Calculated properties

Q: What does HSEsol give for BeHg2Te3 (space group P3m1)?
A: The calculated largest energy gap near the Fermi level is 0.548 eV and the calculated E_gap (HOMO-LUMO) is 0.548 eV.

Q: What does HSE12s give for Ga7P3As4 (space group R3m)?
A: The calculated largest energy gap near the Fermi level is 1.738 eV and the calculated E_gap (HOMO-LUMO) is 1.738 eV.

Q: What does N12-SX give for a neutral Sn-on-Se antisite (2-fold site) in a sheet of Sn3Se3S (28-atom cell)?
A: The calculated largest energy gap near the Fermi level is 0.627 eV and the calculated E_gap (HOMO-LUMO) is 0.627 eV.

In the lab, AgGaO2 (R-3m) shows a band gap of 2.38 eV (α, delafossite).
Q: What does DSH give for alpha-AgGaO2 (space group R-3m)?
A: The calculated largest energy gap near the Fermi level is 2.496 eV and the calculated E_gap (HOMO-LUMO) is 2.496 eV.

Task: estimate the r²SCAN+rVV10 result for Ta-site Cd (site 2 of 2) in SrTa4O11 (space group P6322) (site fraction 1/8).
Answer: calculated largest energy gap near the Fermi level 3.184 eV and calculated E_gap (HOMO-LUMO) 0.000 eV

Task: estimate the AM05 result for neutral antisite Ag on the Sb sublattice in LiAg2SbS4 (space group I-4) (periodic cell with 32 atoms).
Answer: calculated largest energy gap near the Fermi level 0.410 eV and calculated E_gap (HOMO-LUMO) 0.000 eV

In the lab, undoped ZnGeP2 (I-42d) shows a band gap of 2.0 eV (single crystal, absorption edge and electroreflectance).
Q: What does HSE06 give for Pb substituting for Ge in chalcopyrite ZnGeP2 (space group I-42d) (10% Pb)?
A: The calculated largest energy gap near the Fermi level is 1.810 eV and the calculated E_gap (HOMO-LUMO) is 1.810 eV.

Task: estimate the r²SCANh result for a neutral vacancy on the Cu sublattice in LaCuO3 (space group P21/c) (periodic cell with 40 atoms).
Answer: calculated largest energy gap near the Fermi level 1.127 eV, calculated E_gap (HOMO-LUMO) 1.127 eV, total spin magnetic moment of the cell 3 μ_B and largest atomic spin magnetic moment 0.847 μ_B